First-principles data

Calculations on the (110) surface plane of NiSn6Bi [C2/m] (10.3 Å film) with SG4 yield an electronic DOS in a window of about ±0.2 eV centered on the Fermi energy of 0.480 states/eV per atom.

With DD-RSH-CAM, we obtain for Te substituting for Ge in alpha-GeSe [Pnma] (1 in 16) a computed largest energy gap near the Fermi level of 1.019 eV and a computed HOMO-LUMO gap of 1.019 eV. When undoped GeSe (Pnma) is measured, the band gap is 1.2 eV (optical).

Calculations on the (010) surface plane of arsenopyrite-type FeAsSe (8.7 Å film) with r2SCAN yield a mean nearest-neighbour (NN) spacing of 2.285 angstrom, a vertical distance between the film's topmost and bottommost nuclei of 7.517 angstrom and a separation of the closest pair of atoms of 2.228 angstrom.

With PBEsol, we obtain for La2PtPd3Al4 [P-4m2] an electronic DOS in a window of about ±0.4 eV centered on the Fermi energy of 0.737 states/eV per atom.